DFT results

Crystal  Space group  Case  Theory  Result  experiment
rhombohedral Mg5STe4  No. 160  -  r²SCAN+D4  directionally averaged hole effective mass (harmonic mean) 0.546 m0  -
orthorhombic VCr3B2  No. 42  -  r2SCAN  ρ 6.641 g/cm3; ⟨dNN⟩ 2.180 Å; lattice constant a 4.292 Å; lattice parameter b 7.320 Å; cell parameter along the c axis 7.276 Å; avg. distance from Cr to its 15 NNs 2.537 Å  -
trigonal HfCrSi2C4  No. 156  at the lattice parameters of HfMoSi2C4  HSE06  calculated bandgap 0.20 eV  -
cubic ScAuSi  No. 216  -  WC  calculated smallest direct gap 1.557 eV  -
cubic Fe3Ge  No. 225  biaxial ε∥ = +2%, (110) plane  r2SCAN  density of states N(E) averaged over approximately EF ± 0.2 eV 0.744 states/eV per atom; ⟨vF⟩ 3.614 10⁵ m/s; spin polarization P close to the Fermi level -50.32 %; maximum local spin moment 2.740 μB; strain energy 5.041 meV atom⁻¹; half-trace of the in-plane stress tensor (compression negative) 2.424 GPa  unstrained Fe3Ge (Pm-3m): ordered moment 2.2 μB (for Fe, by magnetisation measurements)
L12 Fe3Ga  No. 221  shear strain of +3% between the [001] and [110] directions  rMS-RPBEl  density of states N(E) averaged over approximately EF ± 0.2 eV 0.416 states/eV per atom; ⟨vF⟩ 3.148 10⁵ m/s; spin polarization P close to the Fermi level -56.98 %; maximum local spin moment 2.433 μB; strain energy 4.701 meV atom⁻¹; τ_shear 4.172 GPa  unstrained Fe3Ga (Fm-3m): ordered moment 2.18 μB (for Fe, 298 K, site D)
tetragonal Fe8Al  No. 139  -  PET-OMat-S (machine-learned potential)  shear modulus (VRH average) 78.15 GPa; polycrystalline Young's modulus (Hill) 196.8 GPa; single-crystal elastic constant C11 203.3 GPa; single-crystal elastic constant C12 108.5 GPa; single-crystal elastic constant C13 100.7 GPa; single-crystal elastic constant C33 199.7 GPa  -
monoclinic Ag2InGaF6  No. 12  -  r2SCAN  ρ 6.204 g/cm3; lattice constant a 7.667 Å; lattice parameter b 7.479 Å; β angle of the conventional unit cell 115.3 deg  -
TiHfV2N4  P3m1  -  BEEF-vdW  density of states N(E) averaged over approximately EF ± 0.2 eV 0.600 states/eV per atom  -
γ′-Ni3Al  Pm-3m  -  SOGGA  magnetic moment per atom 0.18 Bohr magnetons per atom  saturation moment per atom 0.0563 μB (magnetization measurement)
Sc3CuIn2  P4/mmm  -  PBEsol  magnetic moment per atom 0.03 Bohr magnetons per atom  -
orthorhombic BeZn4Se3Te2  No. 44  -1.5% strain applied along the [010] axis  PET-OMat-S (machine-learned potential)  mean atomic volume 24.4 Å³/atom  -